formula  space group  functional  calculated G0W0 band gap [eV]  measured
monoclinic O<sub>4</sub>SiSr<sub>2</sub>  -  G0W0@r²SCAN  7.50  -
monoclinic Ge<sub>2</sub>Se<sub>6</sub>Si  C2/c, #15  G0W0@r²SCAN  2.56  -
rhombohedral HfMgO<sub>3</sub>  R3c, #161  G0W0@r²SCAN  7.71  -
orthorhombic SiTe  Cmc2<sub>1</sub>, #36  G0W0@r²SCAN  1.18  SiTe (amorphous): optical gap 1.24 eV (mobility edge to mobility edge transition, pump-probe reflectivity)
BaIn2Te2S2  Cccm  G0W0@r²SCAN  3.00  -
Cs2BeF4  Pnma  G0W0@r²SCAN  11.56  -
Na3SnF7  Cm  G0W0@r²SCAN  9.58  -
monoclinic Ga<sub>2</sub>Se<sub>2</sub>Te  Cc, #9  G0W0@r²SCAN  1.58  -
SrCa4O5  C2/m  G0W0@r²SCAN  6.27  -
tetragonal As<sub>4</sub>Ga<sub>2</sub>SiZn  I-42m, #121  G0W0@r²SCAN  1.88  -
orthorhombic Ca<sub>3</sub>O<sub>7</sub>Ti<sub>2</sub>  Cmc2<sub>1</sub>, #36  G0W0@r²SCAN  4.46  band gap 3.94 eV (single crystal, 300 K, optical absorption)